rhombohedral NaTaTeS (No. 160) by r²SCAN -> volume 21.1 Å³/atom
monoclinic PbCdOCl2 (No. 14) by r²SCAN -> volume 22.9 Å³/atom
Sc3PbB (Pm-3m) by r²SCAN -> volume 20.4 Å³/atom [expt.: volume 19.75 Å³/atom (diffraction)]
orthorhombic HfP2 (hafnium diphosphide) (No. 62) by r²SCAN -> volume 16.4 Å³/atom
Li2ZnGe (P63/mmc) by r²SCAN -> volume 16.2 Å³/atom [expt.: Li2ZnGe (F-43m): volume 14.28 Å³/atom (diffraction)]
cubic Th3HgC (No. 221) by GGA-PBEsol -> volume 25.1 Å³/atom
orthorhombic Zr(BO3)F (No. 51) by HSE -> volume 13.6 Å³/atom
tetragonal SrGa8 (No. 139) by GGA-PBEsol -> volume 19.5 Å³/atom
cubic MoZn3 (No. 221) by r²SCAN -> volume 14.0 Å³/atom
ZrO2 (Pca21) by r2SCAN+rVV10 -> volume 11.3 Å³/atom [expt.: volume 11.28 Å³/atom (diffraction)]
TmPt2B (P6222) by r²SCAN -> volume 15.8 Å³/atom
MgRh6P4 (P-6m2) by r²SCAN -> volume 13.7 Å³/atom [expt.: volume 13.69 Å³/atom (diffraction)]